First-principles data

- La$_{4}$Si$_{2}$Bi (space group #139): r2SCAN volume 35.5 Å³/atom
- Cs$_{3}$NiO$_{6}$ (space group #2): r2SCAN+U volume 23.1 Å³/atom
- Nb$_{2}$ZrZnN$_{4}$ (space group #58): r2SCAN volume 10.8 Å³/atom
- VO(OH) (space group Cmc21): r2SCAN+rVV10 volume 9.1 Å³/atom
- Os$_{2}$BaGe$_{2}$ (space group #139): PBE volume 21.1 Å³/atom
- ZrTh$_{2}$Te$_{7}$ (space group #11), treated as non-magnetic: r2SCAN+rVV10 volume 31.5 Å³/atom
- WAs$_{2}$ (space group #12), treated as non-magnetic: r2SCAN+D4 volume 16.8 Å³/atom
- AlFe (space group #191): r2SCAN volume 14.9 Å³/atom; vs experiment: AlFe (Pm-3m): volume 12.32 Å³/atom (diffraction)